First-principles data

crystal & symmetry & case & lab value & functional & remark & highest-frequency Γ mode without LO–TO splitting [1/cm] \\
\hline
IrO2 & P42/mnm & -2% uniaxial strain along [100] & unstrained IrO2 (rutile, P42/mnm): highest zone-centre phonon = 752 cm⁻¹ (Raman scattering) & DFT (PBEsol) & without LO-TO splitting & 756 \\
TiGeO$_4$ & Cmmm & uniaxial strain ε = +0.75% along [001] & - & DFT (PBEsol) & without LO-TO splitting & 806 \\
1T-titanium disulphide & P$\bar{3}$m1 & - & - & r2SCAN+D3(BJ) & without LO-TO splitting & 380 \\
TiReSn2S8 & C2/m & on the lattice of ZrReSn2S8 & - & r2SCAN meta-GGA & without LO-TO splitting & 357 \\
InGa$_3$AlN$_5$ & R3m & - & - & DFT (PBEsol) & without LO-TO splitting & 763 \\
BaYPd$_2$Ga$_2$ & P$\bar{3}$m1 & - & - & PET-MAD-S 1.6 (machine-learned potential) & without LO-TO splitting & 187 \\
AgZn2AlTe4 & I-42m & at 1.5 GPa & - & HSEsol & without LO-TO splitting & 333 \\
HfZr$_2$AlC$_4$ & Pmmm & - & - & PET-OMAD-S (machine-learned potential) & without LO-TO splitting & 688 \\